First-principles data

HfTi3Bi2P2 [P3m1] | DFT (PBEsol) | R(589 nm) 47.81 % | optical constant n at 589 nm 3.452 | imaginary part of the refractive index at 589 nm 2.576 | optical constant n at 193 nm 1.446 | imaginary part of the refractive index at 193 nm 2.331 | lowest zone-center optical phonon frequency (negative if imaginary) 70.88 1/cm
Ba4NiBiO8 [Cmmm], +1.5% uniaxial strain along [001] | DFT (r2SCAN) | maximum distance from O to its first-shell neighbors 2.149 Å | mean transverse strain ε_trans -0.362 %
chalcopyrite CuGaTe2, +3% uniaxial strain along [100], other dimensions held | DFT (r2SCAN) | directional harmonic mean hole mass ⟨1/m_h*⟩⁻¹ 0.158 m_0 | strain energy 5.894 meV/atom | axial stress under uniaxial loading (tensile positive) 2.260 GPa; vs observed: CuGaTe2 (I-42d): hole mass 0.65 m_e (powder, doped, 300 K, density-of-states mass from measured Seebeck and Hall data)
tetragonal CuNiO2 [I4_122], +1% biaxial strain in the (100) plane | hybrid DFT (HSE06) | computed band gap 0.00 eV; vs observed: CuNiO2 (phase not stated): band gap 2.4 eV (sol-gel film on p-Si)